PBEsol run on Na7O2(PO4) (P2_13, #198), (110) face finished: specific surface energy = 0.46 J m⁻²
HSE06 run on Rb3In4I7 (R3) finished: calculated bandgap energy = 3.10 eV
r2SCAN run on TiTa2W3Re4 (R-3m, #166), (11-20) face finished: specific surface energy = 3.41 J m⁻²
r2SCAN run on Fe2CoNiP8 (P1, #1) finished: incompressibility = 168 GPa
r2SCAN run on Mg2Pt2SnO6(OH)4 (R-3, #148) finished: V/N = 14.2 Å3/atom
r2SCAN run on SrZnF4 (I4_1/a, #88) finished: magnetic moment = 0.00 μB per atom
r2SCAN run on Y9Hf10N20 (P-1) finished: incompressibility = 207 GPa
r2SCAN+rVV10 run on HgBe4Te5 (I-4m2) finished: ΔEf = -0.37 eV/atom
r2SCAN run on BiFeCl4 (P4/nnc), neutral Bi vacancy finished: total magnetic moment change ΔM upon vacancy formation = 0.00 Bohr magnetons
r2SCAN run on Ni6SnSb (P4/mmm), (100) surface, no spin finished: specific surface energy = 1.45 J m⁻²
HSE06, as a correction to r2SCAN run on Cs2Li2SeS (P-6m2), (10-12) surface (remark: about 0.3 eV less on a face of like energy) finished: depth of the HSE06 conduction band minimum below the vacuum level = 1.00 eV, ionisation energy (IE) of the most stable crystal face calculated with HSE06 = 3.94 eV
the study of adsorption in HSE06 (starting from r2SCAN+rVV10's structures) run on ullmannite-type BiIrSe, (100) face (remark: at this coverage) finished: Ead of H using HSE06 = -0.57 eV
r2SCAN run on KAgBeSiS4 (I-4, #82) finished: magnetic moment = 0.00 μB per atom
r2SCAN+rVV10 run on Rh5Bi8 (P2/m, #10) finished: density ρ = 11.73 g/cm3, decomposition energy ΔEd (compound minus competing phases) = 35 meV/atom, cohesive energy Ec = 4.00 eV/atom, total density of states (TDOS) at EF = 0.42 per eV per atom
r2SCAN+rVV10 run on ordered LiSrSb0.75As0.25 (Pm, #6), (10-2) face (remark: may be polar) finished: specific surface energy = 0.80 J m⁻²
r2SCAN+rVV10 run on K5Tl3O (Immm) finished: V/N = 32.8 Å3/atom [lab value: K5Tl3O (Cmcm): volume 33.10 Å³/atom (273 K, diffraction)]
rev-vdW-DF2 run on PtGe2Te2I4 (P-3m1, #164) finished: magnetic moment = 0.00 μB per atom
r2SCAN+rVV10 run on Ag3InF6 (P-31c, #163), (10-10) face (remark: a learned potential puts a cut that couldn't be used 0.19 J/m² lower) finished: E_vac − E_VBM (semilocal DFT) = 6.65 eV, depth of the conduction band minimum below the vacuum level in semilocal DFT = 5.50 eV
r2SCAN+rVV10 run on RbLa3Te4 (P63/mmc) finished: density ρ = 5.70 g/cm3, cohesive energy Ec = 4.73 eV/atom, total density of states (TDOS) at EF = 0.451 per eV per atom
r2SCAN run on Ti6InGa2 (C2/m) finished: incompressibility = 114 GPa
r2SCAN run on Tl (Fm-3m, #225) finished: ΔEf = 0.02 eV/atom
r2SCAN+rVV10 run on ordered Sn0.0625Ge0.25Si0.6875 (F-43m, #216) finished: V/N = 21.4 Å3/atom
r2SCAN run on Sr2Zr5N8 (C2/m, #12) finished: V/N = 14.6 Å3/atom
r2SCAN run on LuAg4Sc3S8 (R3m, #160), (01-15) face finished: specific surface energy = 0.56 J m⁻²